r2SCAN meta-GGA run on RbBa7Sc4Nb4O24 in P-4m2 (remark: the magnetic order is undecided) finished: largest local moment = 0.06 Bohr magnetons, μ_0M = 0.02 T, absolute spin polarisation at the Fermi level = 57 %
r2SCAN+U run on tetragonal LiMnFeO₄ in P4₁22, tetragonal finished: largest local moment = 3.98 Bohr magnetons, μ_0M = 0.33 T, energy of the lowest non-ferromagnetic order relative to the ferromagnetic state = -30 meV per magnetic atom
SCAN run on Cr2RhO6 in Cmmm finished: largest local moment = 1.85 Bohr magnetons, μ_0M = 0.44 T, absolute spin polarisation at the Fermi level = 39 %, energy of the lowest non-ferromagnetic order relative to the ferromagnetic state = 33 meV per magnetic atom
r2SCAN meta-GGA run on orthorhombic Cu₃Se₂ in Imma, orthorhombic (remark: the magnetic order is undecided) finished: largest local moment = 0.05 Bohr magnetons, μ_0M = 0.03 T, absolute spin polarisation at the Fermi level = 10 %, energy of the lowest non-ferromagnetic order relative to the ferromagnetic state = 0.0 meV per magnetic atom
r2SCAN meta-GGA run on rhombohedral CoNi in R3̄m, rhombohedral finished: largest local moment = 1.96 Bohr magnetons, μ_0M = 1.39 T, absolute spin polarisation at the Fermi level = 73 %, energy of the lowest non-ferromagnetic order relative to the ferromagnetic state = 95 meV per magnetic atom; vs lab value: Co0.5Ni0.5 (alloy, Fm-3m): saturation moment per atom 1.14 μB; CoNi (alloy, Fm-3m): ordered moment 1.8 μB (for Co, neutron diffuse scattering)
r2SCAN meta-GGA run on MnV2Se3 in P63/mmc finished: largest local moment = 4.33 Bohr magnetons, μ_0M = 0.00 T, energy of the lowest non-ferromagnetic order relative to the ferromagnetic state = -175 meV per magnetic atom
r2SCAN meta-GGA run on monoclinic GdMoN₃ in C2/c, monoclinic finished: largest local moment = 6.89 Bohr magnetons, μ_0M = 0.00 T, energy of the lowest non-ferromagnetic order relative to the ferromagnetic state = -3 meV per magnetic atom
r2SCAN+U run on monoclinic Zn₅Ni₂₄RuO₃₀ in C2/m, monoclinic finished: largest local moment = 1.67 Bohr magnetons, μ_0M = 0.00 T, energy of the lowest non-ferromagnetic order relative to the ferromagnetic state = -79.5 meV per magnetic atom
r2SCAN meta-GGA run on monoclinic Ca₇Mn₁₆BeAs₁₆ in Cm, monoclinic finished: largest local moment = 4.12 Bohr magnetons, μ_0M = 0.00 T, energy of the lowest non-ferromagnetic order relative to the ferromagnetic state = -315 meV per magnetic atom
r2SCAN+rVV10 run on trigonal Gd₂YO₃BrF₂ in P3̄m1, trigonal finished: largest local moment = 6.86 Bohr magnetons, μ_0M = 0.00 T, energy of the lowest non-ferromagnetic order relative to the ferromagnetic state = -2 meV per magnetic atom
r2SCAN+U run on Lu6CoV5O24 in I-4 finished: largest local moment = 2.48 Bohr magnetons, μ_0M = 0.00 T, energy of the lowest non-ferromagnetic order relative to the ferromagnetic state = -25 meV per magnetic atom
r2SCAN meta-GGA run on Mn4ScN5 in Immm finished: largest local moment = 3.43 Bohr magnetons, μ_0M = 0.00 T, absolute spin polarisation at the Fermi level = 0.00 %, energy of the lowest non-ferromagnetic order relative to the ferromagnetic state = -76 meV per magnetic atom
r2SCAN+U run on orthorhombic Ca₂Fe₂O₅ in Cmc2₁, orthorhombic finished: largest local moment = 3.88 Bohr magnetons, μ_0M = 0.00 T, energy of the lowest non-ferromagnetic order relative to the ferromagnetic state = -64 meV per magnetic atom; vs lab value: Ca2Fe2O5 (Pnma): ordered moment 4.5 μB (for Fe, 4.2 K)
r2SCAN meta-GGA run on orthorhombic Y₂AlSi in Amm2, orthorhombic finished: largest local moment = 0.12 Bohr magnetons, μ_0M = 0.00 T, absolute spin polarisation at the Fermi level = 0.00 %, energy of the lowest non-ferromagnetic order relative to the ferromagnetic state = -12 meV per magnetic atom
HSE06 hybrid DFT run on monoclinic Cu₆PtO₈ in P2/m, monoclinic (remark: the magnetic order is undecided) finished: largest local moment = 0.71 Bohr magnetons, μ_0M = 0.09 T, energy of the lowest non-ferromagnetic order relative to the ferromagnetic state = -26 meV per magnetic atom
r2SCAN meta-GGA run on MnCoPtSn in P4/nmm finished: largest local moment = 3.85 Bohr magnetons, μ_0M = 1.06 T, absolute spin polarisation at the Fermi level = 25 %, energy of the lowest non-ferromagnetic order relative to the ferromagnetic state = 43 meV per magnetic atom
r2SCAN+U run on perovskite HoMnO₃ (remark: 4f moments left out) finished: largest local moment = 3.34 Bohr magnetons, μ_0M = 0.83 T, energy of the lowest non-ferromagnetic order relative to the ferromagnetic state = 4 meV per magnetic atom
r2SCAN meta-GGA run on cubic MnHf₂N₄ in Fd3̄m, cubic finished: largest local moment = 2.78 Bohr magnetons, μ_0M = 0.41 T, absolute spin polarisation at the Fermi level = 100 %, energy of the lowest non-ferromagnetic order relative to the ferromagnetic state = 28 meV per magnetic atom
r2SCAN meta-GGA run on tetragonal Ni₆AuGe in P4/mmm, tetragonal finished: largest local moment = 0.64 Bohr magnetons, μ_0M = 0.33 T, absolute spin polarisation at the Fermi level = 65 %, energy of the lowest non-ferromagnetic order relative to the ferromagnetic state = 22 meV per magnetic atom
r2SCAN meta-GGA run on rhombohedral Sr₄IrO₆ in R3̄c, rhombohedral (remark: the magnetic order is undecided) finished: largest local moment = 0.47 Bohr magnetons, μ_0M = 0.07 T, energy of the lowest non-ferromagnetic order relative to the ferromagnetic state = 0.0 meV per magnetic atom
r2SCAN+rVV10 run on trigonal Bi₂Mn(TeO₆)(SeO₄)₂ in P3̄1c, trigonal finished: largest local moment = 2.48 Bohr magnetons, μ_0M = 0.00 T, energy of the lowest non-ferromagnetic order relative to the ferromagnetic state = -5 meV per magnetic atom
r2SCAN+U run on KCu3Ni3Sc(P2O7)4 in P2 finished: largest local moment = 1.74 Bohr magnetons, μ_0M = 0.00 T, energy of the lowest non-ferromagnetic order relative to the ferromagnetic state = -7 meV per magnetic atom
r2SCAN meta-GGA run on Ti2Mn2Pd3Bi in P4/nmm finished: largest local moment = 4.15 Bohr magnetons, μ_0M = 0.15 T, absolute spin polarisation at the Fermi level = 12 %, energy of the lowest non-ferromagnetic order relative to the ferromagnetic state = -120 meV per magnetic atom
r2SCAN meta-GGA run on orthorhombic TiFeGe in Pnma, orthorhombic finished: largest local moment = 2.48 Bohr magnetons, μ_0M = 0.55 T, absolute spin polarisation at the Fermi level = 43 %, energy of the lowest non-ferromagnetic order relative to the ferromagnetic state = 44 meV per magnetic atom